We ran TASK on Na2CdI4 (space group Cmmm, No. 65) and found that its calculated E_g is 3.72 eV. We ran HSE on NbSTe (space group P3m1, No. 156) and found that its calculated E_g is 0.00 eV. We ran HISS+SOC on Pb6S5Se (space group C2/m, No. 12) and found that its calculated E_g is 0.32 eV. We ran r²SCAN on LiBa2NTe (space group P4/mmm, No. 123) and found that its calculated E_g is 0.00 eV. We ran HSE06+D3(BJ) on In2Ga2TeSeS2 (space group Cm, No. 8) and found that its calculated E_g is 1.38 eV. When Co4CuAgAl4 (space group Pm, No. 6) is calculated with PBEsol+SOC, the calculated E_g is 0.00 eV. When In3AlPAs3 (space group R3m) (+3% uniaxial strain along [1-100]) is calculated with r2SCAN+D4, the calculated E_g is 0.62 eV. We ran r²SCAN on La2Cr4SiGe3C2 (space group I4mm, No. 107) and found that its calculated E_g is 0.00 eV. We ran r2SCANh on AgRhS2 (space group P-3m1, No. 164) (cell parameters taken from NaRhS2) and found that its calculated E_g is 0.97 eV. We ran PBEsol+SOC on zinc-blende cadmium(II) selenide (uniaxially strained by -1.5% along [111]) and found that its calculated E_g is 0.28 eV. In the lab, unstrained CdSe (zincblende, F-43m) shows a band gap of 1.7 eV (300 K). We ran r²SCAN on dilithium oxide (space group Fm-3m, No. 225) (uniaxially strained by +3% along [001]) and found that its calculated E_g is 5.65 eV. In the lab, unstrained Li2O (Fm-3m) shows a band gap of 8.0 eV. When Pt3PdSi2 (space group Cm, No. 8) is calculated with r2SCAN+rVV10, the calculated E_g is 0.00 eV. When Ba6S5Te (space group C2/m) (+2.25% shear strain between [001] and [010]) is calculated with GLLB-SC, the calculated E_g is 4.02 eV. We ran DD-r2SCANH on BeMg4Se5 (space group I-4, No. 82) and found that its calculated E_g is 4.64 eV. When TiPd5Sb (space group P4/mmm, No. 123) is calculated with WC, the calculated E_g is 0.00 eV. We ran HSE on TiPt2Ni (space group I-4m2, No. 119) and found that its calculated E_g is 0.00 eV.